{"formula": "Mg-Ag-In compound Mg₄AgIn₇", "sg": "C2/m", "xc": "r2SCAN+rVV10", "formation enthalpy [eV per atom]": -0.07}
{"formula": "cadmium beryllium telluride Cd₃BeTe₄", "sg": "I4̄2m", "xc": "r2SCAN", "volume per atom [Å^3/atom]": 31.7}
{"formula": "sodium metathioborate", "sg": "R3̄c", "xc": "HSE06", "calculated minimum direct energy gap [eV]": 3.43}
{"formula": "yttrium molybdate", "sg": "C2/c", "experiment": "Y2Mo3O12 (tetragonal, P-421m): density 4.79 g/cm³", "xc": "r2SCAN", "D_calc [g/cc]": 4.80, "energy relative to competing phases [meV per atom]": -16, "cohesive energy (E_coh) [eV per atom]": 6.21}
{"formula": "strontium hafnium zirconium oxide Sr₈HfZr₇O₂₄", "sg": "P1̄", "case": "(021) face", "xc": "r2SCAN", "γ_surf [J/m2]": 1.34}
{"formula": "Cu₂CdGeTeS₃", "sg": "Cm", "xc": "r2SCAN", "volume per atom [Å^3/atom]": 21.8}
{"formula": "YCu3O4", "sg": "Pm-3n", "case": "(110) surface", "xc": "r2SCAN", "r²SCAN adsorption energy of H₂O [eV]": -0.83, "r²SCAN adsorption energy of NH₃ [eV]": -1.31, "E_ads(H₂O) − E_ads(NH₃) (r2SCAN) [eV]": 0.486}
{"formula": "ZnInAsSe", "sg": "R3m", "case": "Cr on In's site", "xc": "the study of a defect (r2SCAN+rVV10, against HSE06's band edges)", "defect formation energy E_f (E_F at midgap, most favorable chemical potentials) [eV]": 0.99}
{"formula": "bismuth indium gallium oxide Bi₂₄InGa₇O₄₈", "sg": "Cm", "xc": "r2SCANh", "formation enthalpy [eV per atom]": -1.38}
{"formula": "Sr2ZnReO6", "sg": "I4/m", "experiment": "volume 12.46 Å³/atom (diffraction)", "xc": "r2SCAN", "volume per atom [Å^3/atom]": 12.4}
{"formula": "Sr₂Sc₂Ge₂O(001) surface", "sg": "I4/mmm", "xc": "r2SCAN", "work function φ [eV]": 2.21}
{"formula": "manganese iridium germanide Mn₄Ir₇Ge₆", "sg": "Im3̄m", "xc": "r2SCAN", "formation enthalpy [eV per atom]": -0.37}
{"formula": "Mg-Pd-Cu compound Mg₂Pd₅Cu", "sg": "Pbam", "xc": "r2SCAN", "volume per atom [Å^3/atom]": 14.8}
{"formula": "MnFe3In2", "sg": "Cmmm", "xc": "r2SCAN", "net spin moment [Bohr magnetons per atom]": 1.91}
{"formula": "zirconium vanadium telluride Zr₂₇VTe₂₆", "sg": "P6̄m2", "xc": "PBEsol", "D_calc [g/cc]": 7.72, "energy relative to competing phases [meV per atom]": 74, "density of states at the Fermi level [per eV per atom]": 0.28}
{"formula": "titanium pyroarsenate", "sg": "C2/c", "xc": "r2SCAN+rVV10", "G [GPa]": 56, "elastic modulus [GPa]": 139}